Calculated properties

DD-r2SCANH predicts that Na2UF8 in I4/mmm (+3.6% biaxial strain in the (001) plane, other dimensions held) has a calculated electronic band gap of 8.4 eV.
DFT (PBEsol) predicts that Fe5Pt4Ni in P4/mmm (-1.5% uniaxial strain along [001]) has a calculated electronic band gap of 0.0 eV.
DFT (PBEsol) predicts that HfN6Sc5 in C2/m, #12 (-1.5% uniaxial strain along [100], other dimensions held) has a calculated electronic band gap of 0.0 eV.
DFT-LDA gives BaCs2F2SrTe2 in P4mm, #99 (at 4.5 GPa) a calculated electronic band gap of 1.1 eV.
HSE06 hybrid DFT predicts that Hg2MgTe6Zn3 in P3m1, #156 (-3.6% biaxial strain in the (10-10) plane, other dimensions held) has a calculated electronic band gap of 1.3 eV.
PBEsol+D3(BJ) predicts that As4O7S in P-1, #2 has a calculated electronic band gap of 2.9 eV.
r2SCAN0+SOC gives CsPZn in P-6m2, #187 (-2.4% uniaxial strain along [1-100], other dimensions held) a calculated electronic band gap of 2.2 eV.
HSE06 hybrid DFT predicts that WF4 in I4/mmm has a calculated electronic band gap of 0.0 eV.
rVV10 predicts that GeSeSnTe in R3m, #160 (+2% uniaxial strain along [0001]) has a calculated electronic band gap of 0.2 eV.
r2SCAN+SOC predicts that A15 Nb3Pt (-1% biaxial strain in the (110) plane) has a calculated electronic band gap of 0.0 eV. As measured, unstrained Nb3Pt (A15, Pm-3n) has a band gap of 0 eV (a metal, no gap).
HSE06+D3(BJ) gives P4S9 in P21/c a calculated electronic band gap of 3.5 eV.
HSE06 hybrid DFT gives MgZn3Se4 in P-4m2 a calculated electronic band gap of 2.6 eV.
DD-r2SCANH gives Pb2MgSe3 in Immm (+3% biaxial strain in the (001) plane) a calculated electronic band gap of 1.4 eV.
r2SCAN meta-GGA gives Pd6Se in R-3m, #166 (-2% uniaxial strain along [1-100]) a calculated electronic band gap of 0.0 eV.
r2SCAN meta-GGA gives AuCa4O5 in I4/m, #87 a calculated electronic band gap of 0.0 eV.
DD-RSH-CAM gives C34H26 in P-1, #2 a calculated electronic band gap of 3.2 eV.
B1WC predicts that SiSn in P3m1, #156 has a calculated electronic band gap of 1.1 eV.
HSE06+D3(BJ) gives NbS2Se2Sn in C2/m, #12 (+3% shear strain between [010] and [001]) a calculated electronic band gap of 0.0 eV.
HSE06 hybrid DFT gives CaO8Rb2Se2 in R-3m, #166 a calculated electronic band gap of 6.0 eV.
r2SCAN+D3(BJ) gives C6H6N2O2Te in P-1, #2 (-1% biaxial strain in the (001) plane) a calculated electronic band gap of 2.3 eV.
r2SCAN meta-GGA gives As4Ga6InP3 in R3m, #160 (+1% biaxial strain in the (0001) plane) a calculated electronic band gap of 1.0 eV.
DD-r2SCANH gives CH3SiNO in Pnma, #62 a calculated electronic band gap of 9.4 eV.
GW (G0W0 from r2SCAN) gives CsAgZnSe2 in Cmme a calculated electronic band gap of 3.2 eV.
HLE17 gives ZnSnGeO5 in C2/c a calculated electronic band gap of 2.7 eV.
DFT (PBEsol) predicts that BaCaV2O7 in C2 has a calculated electronic band gap of 3.3 eV.
HSE06 hybrid DFT gives GaGeRh2Y in P4/nmm, #129 a calculated electronic band gap of 0.0 eV.
PBEsol+DMFT gives Co4Pd3Ru in Immm a calculated electronic band gap of 0.0 eV.
MS2 predicts that AgCdHgS4Si in I-4, #82 has a calculated electronic band gap of 0.0 eV.
DFT (PBEsol) predicts that Ga4Al3Sb2As5 in Imm2 has a calculated electronic band gap of 0.3 eV.
HSE06 hybrid DFT predicts that CdO3Ti in I4/mcm, #140 has a calculated electronic band gap of 3.3 eV. As measured, CdO3Ti (Pnma) has a band gap of 2.8 eV (powder, diffuse reflectance).
HSE06 hybrid DFT predicts that YAB (YAl3B4O12) in R32 has a calculated electronic band gap of 7.4 eV. In the lab, it shows an optical gap of 7.29 eV (vacuum-ultraviolet transmission cutoff).
DD-RSH-CAM predicts that CO2 in Pnma, #62 has a calculated electronic band gap of 12.5 eV.